Calculated properties

Measurements on Al2 K2 O7 Sb2 (P-3m1) find a volume of 17.00 Å³/atom (293 K, diffraction). According to hybrid DFT (HSE06), Al2 K2 O7 Sb2 (P3̄m1) has a V/N of 17.4 Å3/atom.
At the DFT (r2SCAN) level, LiNiAsH (P-6m2) shows a V/N of 11.3 Å3/atom.
At the DFT (PBEsol) level, Cd1 Pd1 Y2 (Fm3̄m) (wavelength: 633, thickness: 10) shows a CIE 1976 colour parameter b* of 11, a CIELAB chroma of 14, a flat-surface absorptance averaged over the solar spectrum of 42 %, a daylight transmittance at a film thickness of 10 nm of 52 %, a width of the hyperbolic energy window of 0.00 eV and a difference in reflectivity between polarization directions at a wavelength of 633 nm of 0 points.
As measured, TiRu (Pm-3m) has a volume of 14.47 Å³/atom (diffraction). According to DFT (r2SCAN), CsCl-type TiRu has a V/N of 14.5 Å3/atom.
At the r2SCAN+D4 level, Br9 O1 P1 (P6₃) shows a V/N of 33.8 Å3/atom.
At the r2SCAN+rVV10 level, Au1 Br3 Rb1 (C2/m) shows a calculated Kane parameter E_p for the transition across the lowest direct bandgap of 2.97 eV.
At the DFT (r2SCAN) level, Mn1 Na1 Sb1 (P4/nmm) (start: r²SCAN) shows a r²SCAN bandgap before the G₀W₀ correction of 0.76 eV.
According to r2SCANh, Lu2FeN3 (Immm) has a r2SCANh band gap of 1.56 eV and an E_g,dir − E_g (r2SCANh) of 0.02 eV.
At the DFT (r2SCAN) level, Be1 Ge1 Rh2 (Fm3̄m) shows a heat of formation of -0.59 eV atom⁻¹.
According to DFT (PBEsol), H2 Rh6 Th1 Y1 (Fm3̄m) has an electron-phonon-coupling-weighted log-average phonon energy of 20.7 meV, a London magnetic penetration depth of the defect-free crystal of 41 nm, an intrinsic coherence length ξ_0 of 2298 nm and a twice the first moment of the Eliashberg function α²F(ω) of 291 meV².
At the r2SCAN+rVV10 with independent particles and HSE06's gap, at 589 nm level, Au1 Lu1 O2 (R3̄m) (gap: HSE06, wavelength: 589, thickness: 500) shows a refractive index n at 589 nm (below the direct band gap) of 2.46 and a refractive-index anisotropy Δn at 589 nm (when below the direct energy gap) of 0.257.
At the phonons alone in r2SCAN, at 300 K level, Sn4P3 (R-3m) shows an electron λ_mfp (300 K, r2SCAN) of 9.7 nm.